Computed values

With HSE06, we obtain for GaIn2Y2N5 (R-3m) (-0.75% equibiaxial strain in (10-10)) (remark: without LO-TO splitting) a highest phonon wavenumber at q = 0 (without LO–TO splitting) of 621 cm⁻¹. With r2SCAN, we obtain for BeZn3O4 (P-4m2) (remark: without LO-TO splitting) a highest phonon wavenumber at q = 0 (without LO–TO splitting) of 786 cm⁻¹. With PET-OMat-S (machine-learned potential), we obtain for ScRbS2 (P6_3/mmc) (remark: without LO-TO splitting) a highest phonon wavenumber at q = 0 (without LO–TO splitting) of 354 cm⁻¹. Calculations on InLiCs2Cl6 (P-3m1) (uniaxial strain ∥ [1-100]: +0.75%) with r2SCAN (remark: without LO-TO splitting) yield a highest phonon wavenumber at q = 0 (without LO–TO splitting) of 342 cm⁻¹. As measured, unstrained InLiCs2Cl6 (R-3m) has a highest zone-centre phonon of 321 cm⁻¹ (powder, Raman). With PBEsol, we obtain for ZnHgCd2Se3S (Pmm2) (+2.4% equibiaxial strain in (001)) (remark: without LO-TO splitting) a highest phonon wavenumber at q = 0 (without LO–TO splitting) of 264 cm⁻¹. Calculations on B19 TiPt (Pmma) (-2% biaxial strain in the (001) plane) with EAM (force field) (remark: without LO-TO splitting) yield a highest phonon wavenumber at q = 0 (without LO–TO splitting) of 278 cm⁻¹. With r2SCAN+D3(BJ)-ATM, we obtain for AlScLa2O6 (P-6m2) (remark: without LO-TO splitting) a highest phonon wavenumber at q = 0 (without LO–TO splitting) of 707 cm⁻¹. With PET-OMAD-S (machine-learned potential), we obtain for SrZnAsF (P4/nmm) (on the lattice of BaZnAsF) (remark: without LO-TO splitting) a highest phonon wavenumber at q = 0 (without LO–TO splitting) of 246 cm⁻¹. With SevenNet-l3i5 (machine-learned potential), we obtain for MoHfGe (Pnma) (uniaxial strain ∥ [010]: +1.5%) (remark: without LO-TO splitting) a highest phonon wavenumber at q = 0 (without LO–TO splitting) of 268 cm⁻¹. With PET-MAD-S 1.6 (machine-learned potential), we obtain for Zn3HgSeTe3 (R3m) (P = 3 GPa) (remark: without LO-TO splitting) a highest phonon wavenumber at q = 0 (without LO–TO splitting) of 228 cm⁻¹. Calculations on BiSrAsO6 (P312) with r2SCAN (remark: without LO-TO splitting) yield a highest phonon wavenumber at q = 0 (without LO–TO splitting) of 662 cm⁻¹. With rVV10, we obtain for HfW2O8 (P-3m1) (+0.8% biaxial strain in the (0001) plane) (remark: doubtful: it relaxed to a cell whose proportions differ from the given one's by over 8%; without LO-TO splitting) a highest phonon wavenumber at q = 0 (without LO–TO splitting) of 1004 cm⁻¹. With HSE06, we obtain for AlB2P2Sb (P3m1) (remark: without LO-TO splitting) a highest phonon wavenumber at q = 0 (without LO–TO splitting) of 723 cm⁻¹. With r2SCAN, we obtain for Zn2MgTe3 (Cmc2_1) (remark: without LO-TO splitting) a highest phonon wavenumber at q = 0 (without LO–TO splitting) of 250 cm⁻¹. With PBEsol, we obtain for ordered Sn0.375Si0.125Ge0.5 (Amm2) (remark: without LO-TO splitting) a highest phonon wavenumber at q = 0 (without LO–TO splitting) of 332 cm⁻¹. With HSE06, we obtain for InCuZr (F-43m) (remark: without LO-TO splitting) a highest phonon wavenumber at q = 0 (without LO–TO splitting) of 214 cm⁻¹.